DFT-PBEsol run on ordered Cs0.5K0.5InO [Cm, No. 8], sheared by +2.4% between the [001] and [010] axes (remark: without LO-TO splitting) finished: highest phonon wavenumber at q = 0 (without LO–TO splitting) = 378 cm^-1
DFT-HSE06 run on χ-WCo3, biaxial ε_∥ = -1%, (0001) plane (remark: doubtful; without LO-TO splitting) finished: highest phonon wavenumber at q = 0 (without LO–TO splitting) = 340 cm^-1
r2SCAN+D3(BJ) run on HfSn3SSe7 [P3m1, No. 156] (remark: without LO-TO splitting) finished: highest phonon wavenumber at q = 0 (without LO–TO splitting) = 319 cm^-1
DFT-r2SCAN run on Ca2SF2 [P-3m1, No. 164], sheared by +1.5% between the [0001] and [1-100] axes (remark: without LO-TO splitting) finished: highest phonon wavenumber at q = 0 (without LO–TO splitting) = 332 cm^-1
PET-MAD-S 1.6 (machine-learned potential) run on Cu2HfP2 [P-3m1, No. 164] (remark: without LO-TO splitting) finished: highest phonon wavenumber at q = 0 (without LO–TO splitting) = 367 cm^-1
DFT-PBEsol run on HfFeNiSi2 [I-4m2], -1.6% uniaxial strain along [001] (remark: without LO-TO splitting) finished: highest phonon wavenumber at q = 0 (without LO–TO splitting) = 540 cm^-1
PET-OMat-S (machine-learned potential) run on TaWSiC3 [P3m1] (remark: without LO-TO splitting) finished: highest phonon wavenumber at q = 0 (without LO–TO splitting) = 719 cm^-1
r2SCAN+D3(BJ)-ATM run on Li2O (dilithium oxide) [Fm-3m, No. 225] (remark: without LO-TO splitting) finished: highest phonon wavenumber at q = 0 (without LO–TO splitting) = 557 cm^-1 [lab value: highest zone-centre phonon 520 cm⁻¹ (antifluorite, powder, Raman spectroscopy)]
DFT-HSE06 run on TiNiSi2 [P4/nmm, No. 129] (remark: without LO-TO splitting) finished: highest phonon wavenumber at q = 0 (without LO–TO splitting) = 385 cm^-1
rev-vdW-DF2 run on 2Ha-tantalum(IV) selenide, sheared by +1.12% between the [1-100] and [0001] axes (remark: without LO-TO splitting) finished: highest phonon wavenumber at q = 0 (without LO–TO splitting) = 259 cm^-1
DFT-r2SCAN run on ordered In0.8Ga0.2As [R3m, No. 160] (remark: without LO-TO splitting) finished: highest phonon wavenumber at q = 0 (without LO–TO splitting) = 253 cm^-1 [lab value: In0.8Ga0.2As (alloy, F-43m): highest zone-centre phonon 250 cm⁻¹ (far-infrared reflectivity)]
PET-MAD-S 1.6 (machine-learned potential) run on Pb4SSe3 [R-3m] (remark: without LO-TO splitting) finished: highest phonon wavenumber at q = 0 (without LO–TO splitting) = 213 cm^-1